crystal  symmetry  method  result  expt.
InCrO3  Pnma  r2SCAN+rVV10  largest atomic moment 2.37 μB; magnetisation 0.00 T; lead of parallel spins over the best other order -25 meV per magnetic atom  ordered moment 2.5 μB (for Cr, at 1.5 K, by neutron diffraction, on a polycrystal)
Fe3Ni6Ga  P21/m  r2SCAN meta-GGA  largest atomic moment 3.09 μB; magnetisation 1.27 T; size of the spin polarisation at Fermi level 48 %; lead of parallel spins over the best other order 15 meV per magnetic atom  -
In1 O6 Ru1 Sr2  C2/m  r2SCAN meta-GGA  largest atomic moment 1.59 μB; magnetisation 0.00 T; lead of parallel spins over the best other order -19 meV per magnetic atom  -
Li2 Mn1 N2  Ibam  r2SCANh  largest atomic moment 1.93 μB; magnetisation 0.00 T  -